[non-spin-polarized r2SCAN+rVV10//rev-vdW-DF2] cleavage of CH2OH adsorbed on IrAl(110) into CH2 and OH surface species (remark: the same calculation in rev-vdW-DF2 missed its lab check; these minima needn't be the lowest): forward energy barrier measured from the nearest reactant-side minimum along the reaction path = 0.401 eV, reverse activation energy relative to the adjacent product-side local minimum = 0.484 eV
[DD-PBE0 on HSE06 geometries] monoclinic ZrO2 in P21/c, O–H defect pair (O_i–H_i), charge 0, spin 1/2, about C1 symmetry, nucleus: O with 1 O at 2.04 Å, 3 Zr at 2.20 to 2.22 Å and 1 H at 2.31 Å, with the most spin (remark: this charge is never the stable one): ¹⁷O Fermi contact term = -43.1 MHz, anisotropic part b of the ¹⁷O hyperfine interaction (A∥ = a_iso + 2b) = -110 MHz, nuclear quadrupole coupling constant of ¹⁷O = -10.1 MHz, Voronoi spin population of the atom = 0.675 electrons
[rev-vdW-DF2//r2SCAN+rVV10] β-ZrF4 (-111) surface, reaction Zr(PMe3)* + PMe3(g) → Zr(PMe3)2* at a top Zr atom (originally bonded to 6 F), A = 1.80 nm² per surface cell (remark: not checked against measurements; a state may be metastable): reaction energy ΔE for taking up the ligand = -0.46 eV
[DFT (r2SCAN)] Ir in Fm-3m, freestanding 0.65-nm-diameter nanowire oriented along the [100] direction, temperature 300 K, axial current flow, 9 atoms in the 1D unit cell (remark: not checked against measurements; magnetic here, unlike the bulk, perhaps spuriously; functionals differ widely on its moments; its moments gain little, and may vanish with more k-points; a lower magnetic state may have been missed): ballistic conductance at E − E_F = -0.2 eV = 4.26 G₀, ballistic conductance at E − E_F = -0.1 eV = 3.75 G₀, ballistic conductance at E − E_F = +0.1 eV = 4.05 G₀, ballistic conductance at E − E_F = +0.2 eV = 4.34 G₀
[ωB97X-D3(BJ)] gaseous Zr(NH2)3(NMe2), name: triamido(dimethylamido)zirconium: Hirshfeld charge of the zirconium atom = 0.73 e, Hirshfeld partial charge of each amido group = -0.20 e, Hirshfeld (stockholder) charge on the dimethylamido moiety = -0.13 e
[rev-vdW-DF2//r2SCAN+rVV10] amorphous Al2O3 with 7.2×10¹⁴ OH/cm², reaction PhSH → SPh* + H* (by S-H scission; PhSH = benzenethiol), slab cell with a surface area of 1.11 nm² (remark: r2SCAN+rVV10 missed its lab check on barriers; one patch of a glass that a learned potential made; the slab has a lower form): transition-state energy relative to the adsorbed state = 0.70 eV, TS energy relative to separated reactants = -0.27 eV
[DFT (r2SCAN)] amorphous indium gallium zinc oxide with an atomic ratio of In:Ga:Zn = 4:1:1, O atom (neighbours Ga at 1.80 Å (which has 4 O), In at 2.13 Å (6 O), In at 2.14 Å (6 O)), quenched, defect-free, sample ID 4 (remark: not checked against measurements; a learned potential made the glass): initial-state O 1s binding energy relative to the average for oxygen in the defect-free film = -0.04 eV
[hybrid DFT (HSE06)] one N atom replacing one O atom in amorphous In-Ga oxide (In:Ga atomic ratio 1:5), on a threefold O site with Ga (1.83, 1.85 Å) and In (2.13 Å) neighbors in the defect-free host, Fermi energy at the conduction band edge, with respect to ½N2 and ½O2 (remark: a learned potential made the glass; not checked against measurements, and a related check on crystals missed; a single hole may be bound too weakly; one site in one model): E_f (q = 0) = 4.61 eV
[DFT (r2SCAN)] low-density a-InGaZnO4 model with ρ = 5.24 g·cm⁻³, O atom (of a hydroxyl; neighbours In at 2.18 Å (which has 3 O), In at 2.38 Å (6 O), In at 2.42 Å (5 O); H at 0.969 Å; 0.97 Å from the defect) at interstitial H (charge -1; as a hydroxyl; nearest metals Ga at 2.6 Å, In at 2.7 Å, In at 2.7 Å, In at 2.9 Å and Zn at 3.0 Å) (remark: such values missed their lab check; a learned potential made the glass; metals trap two of the electrons, and in HSE06 such forms are almost never as stable as charge +1; includes a lasting rearrangement of the glass): C_Q(¹⁷O) = -6.47 MHz, η (EFG) = 0.51
[DFT (r2SCAN)] Pt5Al3 in Pbam, lattice parameters ordered b > a > c: unit-cell edge length a = 5.425 angstrom, lattice parameter b = 10.793 angstrom, c = 3.972 angstrom; vs expt.: a = 5.417, b = 10.704, c = 3.956 Å (Ge3Rh5 type, powder XRD with LaB6 standard, on the paper's own axes)
[ωB97M-V/SMD//B3LYP-D4] oxidation of the germanium model compound Ge(OH)3–GeH3 at its Ge–Ge bond by the HO2⁻ anion in water, stepwise oxidation mechanism, 3 additional explicit waters, etchant concentration 1 mol/L (remark: this method missed its lab check): Gibbs free energy of the reactant complex relative to the separated reactants at 25 °C = 8.5 kJ/mol, free energy of the Ge–O bond-forming transition state TS1 relative to the isolated reactants at 25 °C = 26.0 kJ/mol, Gibbs free energy of the intermediate (adduct) relative to the separated reactants at 25 °C = 4.4 kJ/mol, G_rel of the product complex (25 °C, reference: infinitely separated reactants) = -364.4 kJ/mol
[DFT (r2SCAN)] R3m InGaZnO4 with Ta substituted for 6.25% of the In atoms (7.7×10²⁰ cm⁻³), host crystal with unmixed Ga and Zn layers at its undoped r2SCAN lattice constants, regularly spaced neutral dopants, without spin-orbit effects (remark: the same calculation in HSE06 missed its lab check): optical effective mass of electrons m*_opt = 0.530 m₀, unscreened plasma frequency = 2.00 eV
[r2SCAN+rVV10] pristine Ru(0001), reaction RuCp2 → C10H9Ru* + H* (by C-H scission; RuCp2 = bis(cyclopentadienyl)ruthenium) at a full inhibitor layer of acetylacetone (enol) (bound by Hacac → C5H7O2* + ½ H2; 2.5 per nm²), slab cell with a surface area of 1.57 nm² (remark: the inhibitors move aside, over an unknown barrier): QTAIM charge of the reacting C atom at the transition state = -0.25 e, QTAIM charge of the reacting H atom at the transition state = -0.03 e
[DLPNO-CCSD(T)/CBS//B3LYP-D4 plus ωB97M-V/SMD solvation] process HCl + S(GeH3)(GeH2OH) → GeH2Cl(OH) + SH(GeH3) in the aqueous phase, solutes in molecular (undissociated) form, 1 M in pure water, implicit solvation only (remark: checked against only a few measurements): Gibbs free energy of reaction at 25 °C = -28.8 kJ/mol
[r2SCAN ΔSCF on r2SCAN+rVV10 geometries] bare Mo(110) surface, Mo atom (in ClMo; bonded to Cl, and to 4 Mo of the surface) of reacted MoCl5 (split into ClMo (on Mo) and 4 × Cl (on Mo)), areal coverage of 0.89 per square nanometer (remark: not checked against measurements; other products may be lower; less sure for a transition metal in a compound): Mo 3d5/2 chemical shift ΔE_B referenced to Mo with 6 C neighbours in hexacarbonylmolybdenum vapour after adding the work function of the surface without the adsorbate = -2.85 eV, initial-state part of the Mo 3d5/2 shift (relative to Mo bonded to 6 C in gaseous hexacarbonylmolybdenum, after adding the adsorbate-free surface's work function) = 0.20 eV, final-state (screening) part of the Mo 3d5/2 shift (relative to Mo bonded to 6 C in gaseous hexacarbonylmolybdenum, after adding the adsorbate-free surface's work function) = -3.05 eV
[HSE06 on r2SCAN geometries] amorphous indium gallium zinc oxide with an atomic ratio of In:Ga:Zn = 1:3:6, O atom (bonded to 1 In and 3 Zn; 3.36 Å from the defect) at an O vacancy holding one H (charge +1; as H on metal; the missing O was bonded to 2 In, 1 Ga and 1 Zn; nearest metals In at 1.8 Å, Zn at 2.2 Å, Ga at 2.2 Å, In at 2.5 Å and Zn at 3.4 Å) (remark: such values missed their lab check; a learned potential made the glass; includes a lasting rearrangement of the glass): C_Q(¹⁷O) = -1.98 MHz